Simulation summary

Task: estimate the r²SCAN result for SrMn2P2O8 (P-3, trigonal).
Answer: maximum local spin moment 4.530 μ_B

Q: What does GGA-PBE give for HfZr2SnO8 (Amm2, orthorhombic) (shear strain of +6.75% between the [001] and [100] directions)?
A: The calculated minimum direct band gap is 3.136 eV.

Q: What does RPBE give for R8 Si (R-3) (at 7.5 GPa)?
A: The frequency of the lowest Γ-point optical mode (negative values denote imaginary frequencies) is 107.4 cm⁻¹.

Q: What does GGA-PBEsol give for CsCdAs3O6 (R3, rhombohedral)?
A: The calculated minimum direct band gap is 2.612 eV.

Q: What does GGA-PBE give for AlTaO4 (P-4m2, tetragonal) (remark: doubtful)?
A: The average electron effective mass is 0.79 m0.

Q: What does GGA-PBE give for Mn3ZnN (Pm-3m, cubic) (remark: doubtful: it includes the strain energy of another functional's geometry)?
A: The E_form is -0.15 eV per atom.

Q: What does PET-OMAD-S+D3(BJ) (machine-learned potential) give for InGaZnO4 (R3m, rhombohedral) (uniaxial strain ε = -1.2% along [0001])?
A: The average volume per atom is 11.5 Å3/atom.

Task: estimate the SevenNet-l3i5 (machine-learned potential) result for YNbO4 (P2/c, monoclinic) (-1% equibiaxial strain in (010)).
Answer: average volume per atom 12.5 Å3/atom
Experimentally, unstrained YNbO4 (C2/c) has a volume of 12.22 Å³/atom (diffraction).

Q: What does GGA-PBE give for ordered Mg0.5Cd0.25Zn0.25S (I-42m, tetragonal) (-2.4% equibiaxial strain in (001)) (remark: without LO-TO splitting)?
A: The maximum zone-center phonon frequency (no LO-TO splitting) is 347 cm⁻¹.

Task: estimate the PET-OMat-S (machine-learned potential) result for ordered SnSe0.5Te0.5 (R-3m, rhombohedral).
Answer: average volume per atom 30.2 Å3/atom

Q: What does MACE-MPA-0 (machine-learned potential) give for KYHf2Se6 (Amm2) (remark: without LO-TO splitting)?
A: The maximum zone-center phonon frequency (no LO-TO splitting) is 224 cm⁻¹.

Q: What does MACE-MPA-0 (machine-learned potential) give for ordered Sn0.5Si0.5C (P3m1, trigonal)?
A: The frequency of the lowest Γ-point optical mode (negative values denote imaginary frequencies) is 73.20 cm⁻¹.

Q: What does GGA-PBE give for DyFe9Ge4 (I4/mcm, tetragonal)?
A: The a-axis lattice constant is 8.037 Å and the c-axis length is 11.79 Å.

Q: What does GGA-PBE give for Hf6Mn8Fe8Si7 (R3m, rhombohedral)?
A: The average volume per atom is 13.1 Å3/atom.

Task: estimate the GGA-PBEsol result for La4FeCo3Si4 (I-42m).
Answer: N(E) within ~0.4 eV of EF 0.634 states/eV per atom, near-EF spin polarization 3.92 % and maximum local spin moment 0.231 μ_B

Task: estimate the SevenNet-l3i5 (machine-learned potential) result for CuZnS2 (P-4m2) (-1% biaxial strain in the (110) plane).
Answer: average volume per atom 18.8 Å3/atom

Q: What does mBJ give for wurtz-stannite Li2CdSnS4 (biaxially strained by +3% in the (010) plane, cell otherwise fixed)?
A: The average electron effective mass is 0.42 m0.

Q: What does GGA-PBEsol give for ordered PtGe0.5Si0.5 (Pmn21, orthorhombic) (uniaxial strain ε = +0.75% along [010])?
A: The average volume per atom is 15.6 Å3/atom.

Q: What does DFT-LDA give for a nanosheet of SnSb2Te4 (+1.6% equibiaxial in-plane strain) (remark: without LO-TO splitting)?
A: The maximum zone-center phonon frequency (no LO-TO splitting) is 167 cm⁻¹.

Task: estimate the GGA-PBE result for Os2B3C (Pmn21, orthorhombic) (at 4 GPa).
Answer: average volume per atom 9.0 Å3/atom

Q: What does GGA-PBE give for In2CuSn (P-3m1)?
A: The average volume per atom is 23.7 Å3/atom.

Q: What does DFT-LDA give for ordered Ba0.5Sr0.5TiO3 (P4/mmm, tetragonal) (+2.4% equibiaxial strain in (110))?
A: The calculated minimum direct band gap is 1.704 eV.
Measurements on Ba0.5Sr0.5TiO3 (alloy, Pm-3m) find a smallest direct gap of 3.96 eV (film, optical transmittance).

Task: estimate the GGA-PBE result for rocksalt ZrN.
Answer: average volume per atom 12.1 Å3/atom
Experiment gives it a volume of 11.99 Å³/atom (diffraction).

Task: estimate the MACE-MPA-0+D3(BJ) (machine-learned potential) result for Rh2O3 (R-3c, rhombohedral) (+1.5% equibiaxial strain in (10-10)).
Answer: strain energy 4.331 meV/atom and mean in-plane stress σ∥ (positive = tensile) 4.254 GPa